{"formula": "K2SnCl6", "sg": "P2_1/c, no. 14", "xc": "PET-OMat-S (machine-learned potential)", "V/N [A^3/atom]": 31.3, "measured": "K2SnCl6 (P4/mnc): volume 27.61 Å³/atom (diffraction)"}
{"formula": "CdHgZnS3", "sg": "P3m1, no. 156", "xc": "GGA-PBEsol", "V/N [A^3/atom]": 23.1}
{"formula": "NiAs-type NiTe", "sg": "P63/mmc", "case": "-1% biaxial strain in the (0001) plane", "xc": "GGA-PBEsol", "V/N [A^3/atom]": 17.5, "measured": "unstrained NiTe (P63/mmc): volume 18.45 Å³/atom (diffraction)"}
{"formula": "Nb3MoS8", "sg": "Cm, no. 8", "case": "-2.4% biaxial strain in the (100) plane", "xc": "PBE+D3(BJ)", "V/N [A^3/atom]": 17.3}
{"formula": "ReSTe", "sg": "R3m", "case": "+2% biaxial strain in the (0001) plane", "xc": "r2SCAN+D3(BJ)", "V/N [A^3/atom]": 21.0, "measured": "unstrained ReSTe (F-43m): volume 21.19 Å³/atom (diffraction)"}
{"formula": "LaPdSb2", "sg": "P4/nmm, no. 129", "xc": "GGA-PBEsol", "V/N [A^3/atom]": 24.8}
{"formula": "TiN", "case": "-1.5% uniaxial strain along [001]", "xc": "DFT-LDA", "V/N [A^3/atom]": 9.1, "measured": "unstrained TiN (Fm-3m): volume 9.49 Å³/atom (diffraction)"}
{"formula": "alpha-CsPbI3", "sg": "Pm-3m, no. 221", "case": "at 1 GPa", "xc": "DFT-LDA", "V/N [A^3/atom]": 44.5, "measured": "CsPbI3 (Pnma) at ambient pressure: volume 44.39 Å³/atom (293 K, diffraction)"}
{"formula": "SnGeTe2", "sg": "R-3m, no. 166", "xc": "MACE-MPA-0 (machine-learned potential)", "V/N [A^3/atom]": 29.8}
{"formula": "Si7C6Ge", "sg": "R3m", "case": "at 2 GPa", "xc": "DFT-LDA", "V/N [A^3/atom]": 11.6}
{"formula": "PdNiSi2", "sg": "Pmc2_1, no. 26", "case": "+3% biaxial strain in the (100) plane", "xc": "GGA-PBEsol", "V/N [A^3/atom]": 13.3}
{"formula": "Eu2AlSi", "sg": "C2/c, no. 15", "xc": "PBE+U", "V/N [A^3/atom]": 27.6}
{"formula": "TaCrN2", "sg": "P3m1, no. 156", "xc": "PET-OMat-S (machine-learned potential)", "V/N [A^3/atom]": 12.0}
{"formula": "Cd3ZnS4", "sg": "P3m1, no. 156", "case": "+2.4% biaxial strain in the (0001) plane", "xc": "GGA-PBE", "V/N [A^3/atom]": 25.5}
{"formula": "PtNiGe2", "sg": "Pmc2_1, no. 26", "case": "+2% uniaxial strain along [001]", "xc": "PET-OMat-S (machine-learned potential)", "V/N [A^3/atom]": 15.3}
{"formula": "wurtzite LiCl", "xc": "GGA-PBEsol", "V/N [A^3/atom]": 20.1, "measured": "LiCl (Fm-3m): volume 17.00 Å³/atom (diffraction)"}